First-principles data

r2SCAN gives ordered Sn0.125Si0.875C (Pm, No. 6) (+6.75% shear strain between [010] and [001]) (remark: without LO-TO splitting) a highest zone-center phonon of 927 cm⁻¹.

PET-OMAD-S (machine-learned potential) predicts that Ca4BiAs (I4mm, No. 107) (at 2 GPa) (remark: without LO-TO splitting) has a highest zone-center phonon of 237 cm⁻¹.

PBE gives NaPb (P4/mmm, No. 123) (remark: without LO-TO splitting) a highest zone-center phonon of 144 cm⁻¹.

PBEsol predicts that alpha-Ga (-2.4% biaxial strain in the (001) plane) (remark: without LO-TO splitting) has a highest zone-center phonon of 249 cm⁻¹. Experimentally, unstrained Ga (Cmce) has a highest zone-centre phonon of 246 cm⁻¹ (Raman scattering).

GFN1-xTB (tight binding) gives a 2D slab of ordered W0.5Mo0.5Se2 (remark: without LO-TO splitting) a highest zone-center phonon of 309 cm⁻¹.

LDA predicts that MgSn (R-3m, No. 166) (remark: without LO-TO splitting) has a highest zone-center phonon of 251 cm⁻¹.

r2SCAN predicts that L10 FePd (P4/mmm, No. 123) (remark: without LO-TO splitting) has a highest zone-center phonon of 248 cm⁻¹.

MACE-MPA-0 (machine-learned potential) gives a 2D slab of CdSiCl6 (remark: without LO-TO splitting) a highest zone-center phonon of 387 cm⁻¹.

SevenNet-0 (machine-learned potential) gives Sn2LaTaO6 (Pmm2, No. 25) (remark: without LO-TO splitting) a highest zone-center phonon of 832 cm⁻¹.

PBE gives α-quartz-type CO2 (remark: without LO-TO splitting) a highest zone-center phonon of 1145 cm⁻¹. Experimentally, CO2 (alpha-CO2 (cubic), Pa-3) has a highest zone-centre phonon of 2344 cm⁻¹ (film, 65 K, infrared transmission spectroscopy).

PET-OMat-S (machine-learned potential) predicts that Cr3Re (P4/mmm) (remark: without LO-TO splitting) has a highest zone-center phonon of 301 cm⁻¹.

PBE gives w-BN (P63mc) (-0.8% uniaxial strain along [11-20]) (remark: without LO-TO splitting) a highest zone-center phonon of 1115 cm⁻¹. When unstrained BN (hexagonal layered (h-BN), P63/mmc) is measured, the highest zone-centre phonon is 1365 cm⁻¹ (powder, Raman spectroscopy).

LDA predicts that rutile MgF2 (remark: without LO-TO splitting) has a highest zone-center phonon of 522 cm⁻¹. Experiment gives it a highest zone-centre phonon of 515 cm⁻¹ (polarized Raman scattering at room temperature).

GFN1-xTB (tight binding) predicts that Ge3C (P3m1, No. 156) (remark: without LO-TO splitting) has a highest zone-center phonon of 674 cm⁻¹.

PET-MAD-S 1.6 (machine-learned potential) predicts that TaSi3C2Ge2 (Cmm2, No. 35) (remark: without LO-TO splitting) has a highest zone-center phonon of 782 cm⁻¹.

PBEsol gives antifluorite Mg2C (-2.4% uniaxial strain along [001]) (remark: without LO-TO splitting) a highest zone-center phonon of 425 cm⁻¹.

PET-OMat-S (machine-learned potential) predicts that HfWS4 (P-4m2, No. 115) (remark: without LO-TO splitting) has a highest zone-center phonon of 389 cm⁻¹.

MACE-MPA-0 (machine-learned potential) predicts that Cr2MnB2 (P4/mbm, No. 127) (remark: not the ground state; without LO-TO splitting) has a highest zone-center phonon of 719 cm⁻¹.

r2SCAN gives B2 NiAl (Pm-3m) (+3.6% uniaxial strain along [001]) (remark: without LO-TO splitting) a highest zone-center phonon of 308 cm⁻¹.

PET-MAD-S 1.6 (machine-learned potential) gives tetragonal PbTiO3 (P4mm, No. 99) (remark: without LO-TO splitting) a highest zone-center phonon of 703 cm⁻¹. When it is measured, the highest zone-centre phonon is 626.8 cm⁻¹ (tetragonal perovskite, ceramic, 300 K, unpolarised Raman).

LDA gives zinc-blende GaSb (F-43m) (-0.8% uniaxial strain along [001]) (remark: without LO-TO splitting) a highest zone-center phonon of 229 cm⁻¹. Measurements on GaSb (F-43m) find a highest zone-centre phonon of 226 cm⁻¹ (by Raman scattering, on a bulk sample).

PBE predicts that wurtzite CdS (P63mc) (remark: without LO-TO splitting) has a highest zone-center phonon of 281 cm⁻¹. Measurements on CdS (F-43m) find a highest zone-centre phonon of 246 cm⁻¹ (film, 4.1 nm, 100 K, in situ resonant Raman).

EAM (force field) predicts that TaW3Mo3 (Cm, No. 8) (remark: without LO-TO splitting) has a highest zone-center phonon of 253 cm⁻¹.

PET-OMAD-S (machine-learned potential) predicts that NaAgHgTe2 (P-4m2) (remark: without LO-TO splitting) has a highest zone-center phonon of 197 cm⁻¹.

rev-vdW-DF2 gives CdI2-type SnSe2 (-2% uniaxial strain along [1-100]) (remark: without LO-TO splitting) a highest zone-center phonon of 233 cm⁻¹.

PBE gives Li2PdAl (F-43m, No. 216) (remark: without LO-TO splitting) a highest zone-center phonon of 423 cm⁻¹.

PET-OMat-S (machine-learned potential) gives HfWNbC3 (P3m1) (remark: without LO-TO splitting) a highest zone-center phonon of 625 cm⁻¹.

WC gives rock-salt LuBi (Fm-3m, No. 225) (+1.6% uniaxial strain along [111]) (remark: without LO-TO splitting) a highest zone-center phonon of 121 cm⁻¹.

PET-OMat-S (machine-learned potential) gives Sn2CGe (R3m) (remark: without LO-TO splitting) a highest zone-center phonon of 498 cm⁻¹.

MACE-MPA-0 (machine-learned potential) gives ZnTe (P6422, No. 181) (+2.25% biaxial strain in the (0001) plane) (remark: without LO-TO splitting) a highest zone-center phonon of 175 cm⁻¹. Experiment gives unstrained ZnTe (zinc blende, F-43m) a highest zone-centre phonon of 177 cm⁻¹ (single crystal, 300 K, off-resonance Raman).

PET-OMAD-S (machine-learned potential) gives ordered In0.5Ga0.5P0.5As0.5 (P3m1, No. 156) (+2.4% biaxial strain in the (0001) plane, other dimensions held) (remark: without LO-TO splitting) a highest zone-center phonon of 299 cm⁻¹.

SevenNet-l3i5 (machine-learned potential) gives ordered Sn0.25Si0.75O2 (P3, No. 143) (remark: without LO-TO splitting) a highest zone-center phonon of 1177 cm⁻¹.